DFT results

CaGeZn (space group P63/mmc, #194) by r²SCAN+SOC → density of states within about 0.2 eV of the Fermi level 0.189 states/eV per atom
Hg2Pb3S6Sn (space group P3m1, #156) by PBEsol → volume 23.4 Å³/atom
Ag3InPd3Sb (space group Imm2, #44), +2.4% (010) biaxial strain, out-of-plane dimension fixed by r2SCAN → density of states within about 0.2 eV of the Fermi level 0.364 states/eV per atom, energy relative to the unstrained cell 14.23 meV/atom, mean in-plane stress, positive in tension 5.041 GPa
CePtSi (space group I41md, #109), at 4.5 GPa by r²SCAN+rVV10 → reflectance at 589 nm 56.31 %, refractive index at 589 nm 2.512, extinction coefficient at 589 nm 3.266, refractive index at 193 nm 1.680, extinction coefficient at 193 nm 2.096
At6Rb2Te (space group I4/m, #87) by HSE06 → lattice constant a 8.309 Å, lattice constant c 12.63 Å, density 5.935 g/cm³, mean distance to the nearest neighbour 3.239 Å
C6H4ClNO2 (space group P1, #1) by rVV10 → volume 10.9 Å³/atom [measured: volume 11.08 Å³/atom (90 K, diffraction)]
cubic Laves phase Co2Y, (111) in-plane biaxial strain of -1.6% by mBEEF → density of states within about 0.2 eV of the Fermi level 0.740 states/eV per atom, spin polarisation near the Fermi level -46.40 %, largest spin moment on one atom 1.215 μB
Rh3IrAl4 (space group P4/mmm) by HSE06 → volume 13.1 Å³/atom
BiLaO6Sc2 (space group Pmn21, #31) by MACE-MPA-0 (machine-learned potential) → shear modulus (Hill average) 70.10 GPa, Young's modulus (Hill average) 181.6 GPa, highest zone-centre vibration of the computed cell 609.2 cm⁻¹, Poisson's ratio (Hill average) 0.295, longitudinal speed of sound in a polycrystal 6.079 km/s, transverse speed of sound in a polycrystal 3.278 km/s
Al3SSe2 (space group P3m1, #156) by HSE06+D3(BJ) → computed band gap 1.82 eV
MgCu2WN4 (space group I-42m), -3% uniaxial strain along [100] by PET-MAD-S 1.6 (machine-learned potential) → volume 11.8 Å³/atom
bcc chromium by optPBE-vdW → volume 11.6 Å³/atom [measured: volume 11.99 Å³/atom (diffraction)]
Cd2MnO6Re (space group Fm-3m, #225) by r²SCAN-L (remark: doubtful) → magnetic moment 0.15 μB/atom
As2BiCsMg3Zn (space group Pmm2, #25) by r2SCAN → hole mass (harmonic mean over directions) 0.315 m_e
FeNTi (space group P4/nmm, #129) by HSE06 → density of states within about 0.2 eV of the Fermi level 0.237 states/eV per atom, spin polarisation near the Fermi level -9.25 %, shear modulus (Hill average) 134.6 GPa, Young's modulus (Hill average) 333.7 GPa, elastic constant C11 398.4 GPa, elastic constant C12 165.2 GPa
Pt2AuSn4 (space group R-3m), +3% biaxial strain in the (0001) plane by PBEsol → density of states within about 0.2 eV of the Fermi level 0.340 states/eV per atom, energy relative to the unstrained cell 21.03 meV/atom, mean in-plane stress, positive in tension 5.096 GPa